First-principles data

Formula  Space group  System  Functional  Remark  Result  experiment
CdZnSeTe  #160  +1% uniaxial strain along [1-100]  PBEsol  -  lattice constant a 4.328 angstrom; lattice constant c 20.98 angstrom; density 5.667 g/cm3; average nearest-neighbor distance ⟨d_NN⟩ 2.538 angstrom; shortest Cd–neighbor distance in the first coordination shell 2.643 angstrom; longest Cd bond length in the first coordination shell 2.804 angstrom  -
InTeI  -  sheet, +3% uniaxial strain along a shortest lattice vector  HSE06@PBE  -  theoretical lowest direct band-gap energy E_dir 2.598 eV  -
Ni20B6Sn3  Fm-3m  -3% uniaxial strain along [111]  PBEsol  doubtful  volume per atom 10.0 Å³ per atom  unstrained Ni20B6Sn3 (Fm-3m): volume = 10.26 Å³/atom (diffraction)
SbSBr  #62  -1.2% biaxial strain in the (100) plane  PBE+D3(BJ)  -  CBM effective mass 0.37 m_e  -
CaNi2Ga2Al  #63  -  PBE  -  largest atomic spin magnetic moment 0.000 μB  -
fluorite-type SnO2  #225  -  SevenNet-0 (machine-learned potential)  -  formation enthalpy -1.45 eV atom⁻¹  SnO2 (cassiterite, P42/mnm): formation enthalpy = -581 kJ/mol, or -2.01 eV/atom (298 K)
Ti4SSeTe6  #6  -  rev-vdW-DF2  -  density 5.783 g/cm3; average nearest-neighbor distance ⟨d_NN⟩ 2.680 angstrom; lattice constant a 6.317 angstrom; cell parameter along the b axis 3.653 angstrom; lattice constant c 13.29 angstrom; conventional-cell β 90.06 degrees  -
ScSi2TaO8  #82  -  MACE-MPA-0 (machine-learned potential)  -  polycrystalline shear modulus in the Voigt-Reuss-Hill approximation 93.48 GPa; aggregate Young's modulus Y (VRH) 244.6 GPa; elastic constant C11 424.7 GPa; elastic constant C12 171.5 GPa; elastic constant C13 128.8 GPa; elastic constant C33 268.9 GPa  -